First-principles data

Formula & Space group & Functional & Result & experiment \\
\hline
CsLa$_{2}$I$_{5}$ & Cmcm & HSE06+D3 & maximum on-site magnetic moment 0.38 μB; magnetisation μ$_{0M}$ 0.00 T; FM stabilisation energy against the most favourable competing order -4 meV per magnetic atom & - \\
BaMnBeAs2 & I-4m2 & DFT (r2SCAN) & maximum on-site magnetic moment 3.77 μB; magnetisation μ$_{0M}$ 0.00 T; FM stabilisation energy against the most favourable competing order -278 meV per magnetic atom & - \\
CeMg$_{8}$Ni & P4/m & DFT (r2SCAN) & maximum on-site magnetic moment 1.26 μB; magnetisation μ$_{0M}$ 0.09 T; abs(P(E$_{F}$)) 23 %; FM stabilisation energy against the most favourable competing order 5 meV per magnetic atom & - \\
FeVO$_{3}$ & Pna2$_{1}$ & r2SCAN+U & maximum on-site magnetic moment 3.83 μB; magnetisation μ$_{0M}$ 0.00 T; FM stabilisation energy against the most favourable competing order -155 meV per magnetic atom & FeVO3 (phase not stated): saturation moment per atom 0.03 μB (4.2 K, at 11 kG, weak net moment, vibrating coil magnetometer) \\
Ni$_{6}$U$_{2}$O$_{11}$ & I4/mmm & r2SCAN+U & maximum on-site magnetic moment 1.66 μB; magnetisation μ$_{0M}$ 0.00 T; FM stabilisation energy against the most favourable competing order -64.4 meV per magnetic atom & - \\
perovskite KCuF3 & I4/mcm & r2SCAN+rVV10 & maximum on-site magnetic moment 0.73 μB; magnetisation μ$_{0M}$ 0.00 T; FM stabilisation energy against the most favourable competing order -51 meV per magnetic atom & ordered moment 0.49 μB (for Cu) \\
KCo$_{2}$In$_{9}$ & P6/mmm & DFT (r2SCAN) & maximum on-site magnetic moment 0.66 μB; magnetisation μ$_{0M}$ 0.00 T; abs(P(E$_{F}$)) 0.0 %; FM stabilisation energy against the most favourable competing order -6 meV per magnetic atom & - \\
GdIrB$_{4}$ & Cmmm & DFT (r2SCAN) & maximum on-site magnetic moment 6.93 μB; magnetisation μ$_{0M}$ 0.00 T; abs(P(E$_{F}$)) 0.0 %; FM stabilisation energy against the most favourable competing order -6 meV per magnetic atom & - \\